Calculated properties

Crystal	Space group	System	Method	Remark	Result	measured
IrPb2O3	Immm, No. 71	-	SevenNet-0 (machine-learned potential)	-	ΔHf -0.7 eV per atom	-
InCdCrF6	P312, No. 149	-	PET-OMat-S (machine-learned potential)	-	elastic modulus C44 8.94 GPa; Poisson's ratio (Hill) 0.345; longitudinal wave velocity of the polycrystalline aggregate 3.293 km/s; polycrystalline transverse sound velocity 1.602 km/s; elastic Debye temperature θD 204.0 K	-
Ba2SrO3	Immm	-	PBEsol	-	arithmetic mean of the Voigt and Reuss shear moduli 42.33 GPa; Young's modulus (Voigt–Reuss–Hill average) 108.2 GPa; Poisson's ratio (Hill) 0.278; longitudinal wave velocity of the polycrystalline aggregate 4.849 km/s; polycrystalline transverse sound velocity 2.689 km/s	-
Nb3SeTe8	C2/m, No. 12	-	rVV10	-	ΔHf -0.2 eV per atom	-
silicon diselenide	Pa-3, No. 205	-	r2SCAN+rVV10	-	V/N 19 Å3/atom	SiSe2 (Ibam): volume = 28.28 Å³/atom (diffraction)
PbWO3	Pm-3m	-	PET-MAD-S 1.6 (machine-learned potential)	-	bulk modulus B 205 GPa	-
tungsten triselenide	Im-3, No. 204	-	PET-OMAD-S (machine-learned potential)	-	V/N 22 Å3/atom	-
FeSi-type cobalt monogermanide	-	-	MACE-MPA-0 (machine-learned potential)	-	V/N 12 Å3/atom	-
Sr2SnI6	C2/m	+1.5% biaxial strain in the (001) plane	rVV10	without LO-TO splitting	highest optical phonon frequency at Γ 139 cm⁻¹	-
Ru2DyP2	I4/mmm, No. 139	-	PBEsol	-	calculated Eg 0.0 eV	-
ZnTi3B4	Pmmm, No. 47	-	HSE06	-	calculated Eg 0.0 eV	-
InLuP2O8	I-4m2, No. 119	-	r²SCAN	-	mh* (harmonic average over directions) 2.854 m_e; arithmetic mean of the Voigt and Reuss shear moduli 73.35 GPa; Young's modulus (Voigt–Reuss–Hill average) 191.2 GPa; Γ-point frequency of the computational cell's topmost phonon branch 1065 cm⁻¹; energy of mixing ΔE_mix (reference states: LuPO4 and InPO4, both in space group I41/amd) 2.057 meV per atom; Poisson's ratio (Hill) 0.303	-
mercury telluride	P42/mnm, No. 136	+1.5% biaxial strain in the (001) plane	Stillinger-Weber (force field)	-	lowest q = 0 optical phonon frequency ν_opt (minus sign if imaginary) 18.12 cm⁻¹	-
Mg4HgCdS6	P3m1, No. 156	-	mBJ	-	mh* (harmonic average over directions) 0.625 m_e	-
CdLiRbSe2	I-4m2, No. 119	on the lattice of RbLiCdS2	HSE06	-	calculated smallest direct gap 2.646 eV	-
YAgOSe	P4/nmm	-	MACE-MPA-0 (machine-learned potential)	-	elastic modulus C44 11.21 GPa; Poisson's ratio (Hill) 0.332; longitudinal wave velocity of the polycrystalline aggregate 3.833 km/s; polycrystalline transverse sound velocity 1.922 km/s; elastic Debye temperature θD 241.0 K	-